{"formula": "ZrSi2O6", "sg": "P-31m", "xc": "PET-MAD-S 1.6 (machine-learned potential)", "single-crystal elastic constant C44 [GPa]": 155.5, "Poisson's ratio (Voigt–Reuss–Hill average)": 0.252, "isotropic aggregate VP [km s⁻¹]": 9.727, "shear sound speed (polycrystalline) [km s⁻¹]": 5.603, "θD from the mean sound velocity [K]": 877.3}
{"formula": "AuSiP2", "sg": "P-4m2", "xc": "PET-OMat-S (machine-learned potential)", "single-crystal elastic constant C44 [GPa]": 50.24, "Poisson's ratio (Voigt–Reuss–Hill average)": 0.333, "isotropic aggregate VP [km s⁻¹]": 4.799, "shear sound speed (polycrystalline) [km s⁻¹]": 2.403, "θD from the mean sound velocity [K]": 296.1}
{"formula": "Sn2HfS2Se4", "sg": "P3m1", "xc": "PET-OMAD-S+D3(BJ) (machine-learned potential)", "single-crystal elastic constant C44 [GPa]": 15.10, "Poisson's ratio (Voigt–Reuss–Hill average)": 0.260}
{"formula": "Ti6In2O", "sg": "P-3m1", "xc": "HISS", "remark": "doubtful: the cell is unstable against strain in DFT", "single-crystal elastic constant C44 [GPa]": 74.80, "Poisson's ratio (Voigt–Reuss–Hill average)": 0.255, "isotropic aggregate VP [km s⁻¹]": 6.394, "shear sound speed (polycrystalline) [km s⁻¹]": 3.670, "θD from the mean sound velocity [K]": 483.5}
{"formula": "ScPdP", "sg": "F-43m", "xc": "PBEsol", "single-crystal elastic constant C44 [GPa]": 62.83, "Poisson's ratio (Voigt–Reuss–Hill average)": 0.350, "isotropic aggregate VP [km s⁻¹]": 5.693, "shear sound speed (polycrystalline) [km s⁻¹]": 2.733, "θD from the mean sound velocity [K]": 353.7}
{"formula": "CsLiS", "sg": "P-6m2", "xc": "PET-OMAD-S (machine-learned potential)", "single-crystal elastic constant C44 [GPa]": 12.00, "Poisson's ratio (Voigt–Reuss–Hill average)": 0.302, "isotropic aggregate VP [km s⁻¹]": 3.315, "shear sound speed (polycrystalline) [km s⁻¹]": 1.766, "θD from the mean sound velocity [K]": 197.8}
{"formula": "CaSnN2", "sg": "I-42d", "xc": "HSE06", "remark": "doubtful: the cell is unstable against strain in DFT", "single-crystal elastic constant C44 [GPa]": 68.54, "Poisson's ratio (Voigt–Reuss–Hill average)": 0.337, "isotropic aggregate VP [km s⁻¹]": 5.236, "shear sound speed (polycrystalline) [km s⁻¹]": 2.595, "θD from the mean sound velocity [K]": 345.3}
{"formula": "GeInSbSe", "sg": "P3m1", "xc": "rev-vdW-DF2", "single-crystal elastic constant C44 [GPa]": 16.59, "Poisson's ratio (Voigt–Reuss–Hill average)": 0.254}
{"formula": "Na2NiO2", "sg": "P-3m1", "xc": "PBEsol", "single-crystal elastic constant C44 [GPa]": 1.79, "maximum site-projected spin moment [μB]": 1.011, "Poisson's ratio (Voigt–Reuss–Hill average)": 0.386}
{"formula": "Zn4Bi2IBr", "sg": "I-4", "xc": "PET-OMAD-S (machine-learned potential)", "single-crystal elastic constant C44 [GPa]": 11.23, "Poisson's ratio (Voigt–Reuss–Hill average)": 0.348, "isotropic aggregate VP [km s⁻¹]": 2.639, "shear sound speed (polycrystalline) [km s⁻¹]": 1.275, "θD from the mean sound velocity [K]": 136.7}
{"formula": "Al3BN2P2", "sg": "P3m1", "xc": "MACE-MPA-0 (machine-learned potential)", "single-crystal elastic constant C44 [GPa]": 54.23, "Poisson's ratio (Voigt–Reuss–Hill average)": 0.288, "Vickers hardness (empirical model) [GPa]": 8.820, "isotropic aggregate VP [km s⁻¹]": 8.317, "shear sound speed (polycrystalline) [km s⁻¹]": 4.539, "θD from the mean sound velocity [K]": 636.1}
{"formula": "Cd7S2Te5", "sg": "R3m", "xc": "PET-MAD-S 1.6 (machine-learned potential)", "single-crystal elastic constant C44 [GPa]": 11.36, "Poisson's ratio (Voigt–Reuss–Hill average)": 0.355, "isotropic aggregate VP [km s⁻¹]": 3.307, "shear sound speed (polycrystalline) [km s⁻¹]": 1.566, "θD from the mean sound velocity [K]": 164.9}
{"formula": "Ti2VMo2", "sg": "R-3m", "xc": "PET-MAD-S 1.6 (machine-learned potential)", "single-crystal elastic constant C44 [GPa]": 36.16, "Poisson's ratio (Voigt–Reuss–Hill average)": 0.402, "isotropic aggregate VP [km s⁻¹]": 5.176, "shear sound speed (polycrystalline) [km s⁻¹]": 2.093, "θD from the mean sound velocity [K]": 282.3}
{"formula": "PtSiP2", "sg": "P-4m2", "xc": "PET-OMat-S (machine-learned potential)", "single-crystal elastic constant C44 [GPa]": 37.30, "Poisson's ratio (Voigt–Reuss–Hill average)": 0.382, "isotropic aggregate VP [km s⁻¹]": 4.926, "shear sound speed (polycrystalline) [km s⁻¹]": 2.156, "θD from the mean sound velocity [K]": 273.3}
{"formula": "KN3", "sg": "R-3m", "xc": "PET-OMat-S (machine-learned potential)", "single-crystal elastic constant C44 [GPa]": 2.62, "Poisson's ratio (Voigt–Reuss–Hill average)": 0.369, "isotropic aggregate VP [km s⁻¹]": 3.800, "shear sound speed (polycrystalline) [km s⁻¹]": 1.733, "θD from the mean sound velocity [K]": 209.8}
{"formula": "ordered K0.2Na0.8F", "sg": "R-3m", "xc": "PET-MAD-S 1.6 (machine-learned potential)", "single-crystal elastic constant C44 [GPa]": 36.56, "Poisson's ratio (Voigt–Reuss–Hill average)": 0.243, "isotropic aggregate VP [km s⁻¹]": 5.543, "shear sound speed (polycrystalline) [km s⁻¹]": 3.227, "θD from the mean sound velocity [K]": 449.3}
{"formula": "HfTaNbIr", "sg": "F-43m", "xc": "PBEsol", "single-crystal elastic constant C44 [GPa]": 78.87, "Poisson's ratio (Voigt–Reuss–Hill average)": 0.323, "isotropic aggregate VP [km s⁻¹]": 4.610, "shear sound speed (polycrystalline) [km s⁻¹]": 2.356, "θD from the mean sound velocity [K]": 306.1}
{"formula": "LaIrNi", "sg": "P-6m2", "xc": "PET-OMat-S (machine-learned potential)", "single-crystal elastic constant C44 [GPa]": 23.42, "Poisson's ratio (Voigt–Reuss–Hill average)": 0.356, "isotropic aggregate VP [km s⁻¹]": 3.873, "shear sound speed (polycrystalline) [km s⁻¹]": 1.829, "θD from the mean sound velocity [K]": 223.4}
{"formula": "Ti2Ru3Bi2", "sg": "R3m", "xc": "PET-MAD-S 1.6 (machine-learned potential)", "single-crystal elastic constant C44 [GPa]": 66.69, "Poisson's ratio (Voigt–Reuss–Hill average)": 0.326, "isotropic aggregate VP [km s⁻¹]": 4.859, "shear sound speed (polycrystalline) [km s⁻¹]": 2.470, "θD from the mean sound velocity [K]": 315.4}
{"formula": "LiLaSe2", "sg": "R-3m", "xc": "SevenNet-l3i5 (machine-learned potential)", "single-crystal elastic constant C44 [GPa]": 9.60, "Poisson's ratio (Voigt–Reuss–Hill average)": 0.347, "isotropic aggregate VP [km s⁻¹]": 3.191, "shear sound speed (polycrystalline) [km s⁻¹]": 1.543, "θD from the mean sound velocity [K]": 173.9}
{"formula": "wurtzite AlN", "sg": "P63mc", "experimental value": "C44 = 124.6 GPa (single crystal, 300 K), Poisson's ratio = 0.245 (ceramic, hot pressed, nearly 100% dense), longitudinal speed of sound = 10.92 km/s (single crystal, average of measured single-crystal elastic constants), transverse speed of sound = 6280 m/s (ceramic), Debye temperature = 1150 K (wurtzite)", "xc": "PET-OMAD-S (machine-learned potential)", "single-crystal elastic constant C44 [GPa]": 104.2, "Poisson's ratio (Voigt–Reuss–Hill average)": 0.248, "isotropic aggregate VP [km s⁻¹]": 10.36, "shear sound speed (polycrystalline) [km s⁻¹]": 6.001, "θD from the mean sound velocity [K]": 906.5}
{"formula": "ordered Hg0.4Zn0.6S0.4Te0.6", "sg": "R3m", "xc": "PBEsol", "single-crystal elastic constant C44 [GPa]": 17.31, "Poisson's ratio (Voigt–Reuss–Hill average)": 0.337, "isotropic aggregate VP [km s⁻¹]": 3.467, "shear sound speed (polycrystalline) [km s⁻¹]": 1.720, "θD from the mean sound velocity [K]": 192.2}
{"formula": "LaNiPtGa", "sg": "R3m", "xc": "SevenNet-0 (machine-learned potential)", "single-crystal elastic constant C44 [GPa]": 21.01, "Poisson's ratio (Voigt–Reuss–Hill average)": 0.378, "isotropic aggregate VP [km s⁻¹]": 3.744, "shear sound speed (polycrystalline) [km s⁻¹]": 1.658, "θD from the mean sound velocity [K]": 205.1}
{"formula": "CsBiS2", "sg": "R3m", "xc": "MACE-MPA-0 (machine-learned potential)", "single-crystal elastic constant C44 [GPa]": 17.33, "Poisson's ratio (Voigt–Reuss–Hill average)": 0.286, "isotropic aggregate VP [km s⁻¹]": 3.316, "shear sound speed (polycrystalline) [km s⁻¹]": 1.815, "θD from the mean sound velocity [K]": 190.5}